Task: estimate the PBEsol result for rock-salt CNb.
Answer: elastic constant C44 178.3 GPa, Poisson's ratio (Hill average) 0.222, longitudinal speed of sound in a polycrystal 8.805 km/s, transverse speed of sound in a polycrystal 5.266 km/s and elastic Debye temperature 780.0 K
Experimentally, it has a C44 of 150 GPa (rock salt, single crystal), a Poisson's ratio of 0.21 (fcc) and a Debye temperature of 761 K (calorimetric, per gram-atom of alloy, low-temperature heat capacity).

Q: What does r2SCAN give for cubic AlCs3F6 (-1% uniaxial strain along [110])?
A: The lowest optical phonon at the zone centre (negative if imaginary) is -37.31 cm⁻¹, the mean electronic relative permittivity is 2.209 and the long-wavelength refractive index (mean over directions) is 1.486.

Q: What does PBEsol give for Al2LaLuO6 (R32)?
A: The density is 7.416 g/cm³, the mean distance to the nearest neighbour is 1.976 Å, the lattice constant a is 5.297 Å, the lattice constant c is 12.82 Å and the mean distance from the Lu site to its 3 nearest neighbours is 2.226 Å.

Q: What does PET-OMat-S (machine-learned potential) give for C4Hf6SiV (P-6m2)?
A: The energy of formation is -0.7 eV per atom.

Q: What does PBE give for Ag6AlSn (Pmm2)?
A: The density of states within about 0.2 eV of the Fermi level is 0.288 states/eV per atom.

Q: What does r2SCAN give for skutterudite CeP12Ru4 (at 2 GPa) (remark: without LO-TO splitting)?
A: The top optical phonon is 430 cm⁻¹.

Q: What does r2SCAN give for TaVC2 (P4/mmm)?
A: The bulk modulus is 323 GPa.

Q: What does LDA give for NbS8VW2 (Pmm2) (+2% uniaxial strain along [100])?
A: The density of states within about 0.4 eV of the Fermi level is 0.394 states/eV per atom and the largest spin moment on one atom is 0.000 μB.

Q: What does PBEsol give for TaNbP2 (Pmm2)?
A: The energy of formation is -1.1 eV per atom.

Task: estimate the LDA result for Au (Fm-3m).
Answer: bulk modulus 196 GPa
Experiment gives it a bulk modulus of 171 GPa.

Task: estimate the MACE-MPA-0 (machine-learned potential) result for In4NP3 (P-43m) (+0.8% biaxial strain in the (001) plane).
Answer: energy relative to the unstrained cell 0.845 meV/atom and mean in-plane stress, positive in tension 0.735 GPa

Q: What does HSE06 give for Ba3Zr2TiO9 (P4/mmm)?
A: The calculated band gap is 3.3 eV.

Q: What does PBEsol give for β-CSi (+2% biaxial strain in the (111) plane) (remark: without LO-TO splitting)?
A: The top optical phonon is 778 cm⁻¹.
In experiments on unstrained CSi (3C (zinc blende), F-43m), the highest zone-centre phonon is 797.5 cm⁻¹ (292 K, FTIR reflectance).

Q: What does PBE+D3(BJ) give for Ge2SSe3 (P3m1)?
A: The energy of formation is -0.2 eV per atom.

Q: What does PBEsol give for AuNiO2 (P6_3/mmc)?
A: The calculated band gap is 0.0 eV.

Task: estimate the PBEsol result for AlGaP2 (R3m) (-1.2% biaxial strain in the (0001) plane).
Answer: static permittivity 11

Task: estimate the MEAM (force field) result for MnFe4Ni11 (Cm) (+1.2% biaxial strain in the (010) plane).
Answer: volume 11 Å³ per atom

Task: estimate the PET-OMat-S (machine-learned potential) result for Fe3Ni2 (P4/mmm) (+1% biaxial strain in the (001) plane).
Answer: energy relative to the unstrained cell 1.443 meV/atom and mean in-plane stress, positive in tension 1.992 GPa

Q: What does r2SCAN give for CoFeNi2 (Pmma) (remark: doubtful: it includes the strain energy of another functional's geometry)?
A: The energy of formation is -0.1 eV per atom.

Task: estimate the PET-OMat-S (machine-learned potential) result for C2NbSi (P6_3mc).
Answer: lowest optical phonon at the zone centre (negative if imaginary) 66.81 cm⁻¹

Task: estimate the PBE result for K4SnS4 (P-43m) (+1.5% biaxial strain in the (001) plane).
Answer: mean electron mass 0.41 electron masses

Q: What does GFN1-xTB (tight binding) give for BP (Fmm2)?
A: The calculated smallest direct gap is 0.798 eV.
Experimentally, BP (F-43m) has a smallest direct gap of 4.25 eV (film, photo- and electroreflectance).

Q: What does PBEsol give for TaP (P-6m2) (-2.25% biaxial strain in the (11-20) plane)?
A: The volume is 15 Å³ per atom.

Q: What does PBEsol give for Pd2SeTe (P-6m2)?
A: The density of states within about 0.4 eV of the Fermi level is 0.759 states/eV per atom.

Task: estimate the PBE+D3(BJ) result for Cl2NbP2Sb (P-6m2) (at 0.5 GPa).
Answer: volume 23 Å³ per atom

Q: What does PET-MAD-S 1.6 (machine-learned potential) give for GaInN2 (R-3m) (-1.2% biaxial strain in the (0001) plane)?
A: The energy relative to the unstrained cell is 5.096 meV/atom and the mean in-plane stress, positive in tension is -6.288 GPa.

Task: estimate the PBE result for PtSn2 (P31m).
Answer: density of states within about 0.4 eV of the Fermi level 0.474 states/eV per atom

Q: What does rev-vdW-DF2 give for GeSiC2 (P-6m2) (P-6m2 order with 50% unlike pairs)?
A: The energy relative to the P-6m2 order with 0% unlike pairs is -24.59 meV/atom.

Task: estimate the PET-OMat-S (machine-learned potential) result for CdHgSe2 (P3m1) (+0.75% uniaxial strain along [1-100]).
Answer: energy relative to the unstrained cell 0.216 meV/atom and uniaxial stress, positive in tension 0.304 GPa

Task: estimate the PBE result for LaLuO8Ta2 (P2).
Answer: mean distance from the La site to its 6 nearest neighbours 2.430 Å

Q: What does rigid-ion Morse (force field) give for O4TiZr (Cmmm) (+1.6% biaxial strain in the (100) plane)?
A: The volume is 12 Å³ per atom.

Task: estimate the LDA result for HfO8Zr3 (Pmm2) (+1.2% uniaxial strain along [001]).
Answer: calculated smallest direct gap 4.126 eV